Computed values

Crystal, Space group, Case, observed, Theory, Remark, Result
GeNi3PtSi, "P-6m2, hexagonal", -, -, MGGAC, -, reflectance at 589 nm 46.99 %; refractive index at 589 nm 2.726; extinction coefficient at 589 nm 2.586; refractive index at 193 nm 1.994; extinction coefficient at 193 nm 1.928
HfTi2PdNi3Sb4, Pm, -, -, r²SCAN, -, bulk modulus 107 GPa
AgCo4Cu, "P4/mmm, tetragonal", -, -, PBEsol, -, formation energy 0.21 eV per atom
Mg5Zr3, "I4/mmm, tetragonal", -, -, r²SCAN, -, density of states within about 0.2 eV of the Fermi level 0.973 states/eV per atom
Cd5S2Te4Zn, "P3m1, trigonal", -, -, TASK, -, hole mass (harmonic mean over directions) 0.376 m_e
trirutile O6V2W, -, under uniaxial strain of +0.75% in the [100] direction, -, HSE06, -, magnetic moment 0.44 μB per atom
epsilon-Cu3Sn, Pmmn, -, "formation enthalpy -32.8 kJ/mol, or -0.085 eV/atom (orthorhombic Cu3Ti type)", r²SCAN+SOC, doubtful: it includes the strain energy of another functional's geometry, formation energy 0.03 eV per atom
BiSn2Sr2, "Cmmm, orthorhombic", -, -, HSE06, -, density of states within about 0.2 eV of the Fermi level 0.263 states/eV per atom
AlLu2O6Sc, "C2/m, monoclinic", "uniaxial strain ∥ [010]: +3%, transverse dimensions constant", -, HSE06, -, calculated smallest direct gap 5.415 eV; hole mass (harmonic mean over directions) 1.254 m_e
SeTe2Ti3, "R32, rhombohedral", in the unit cell of Zr3Te2Se, -, HSE06, -, calculated band gap 0.00 eV
MoN (molybdenum mononitride), "Pnma, orthorhombic", under uniaxial strain of -2.4% in the [001] direction, unstrained MoN (P63mc): volume 10.01 Å³/atom (diffraction), PET-MAD-S 1.6 (machine-learned potential), -, volume 10.0 Å³ per atom
Co3In2, P-3m1, -, -, HSE06, -, magnetic moment 1.12 μB per atom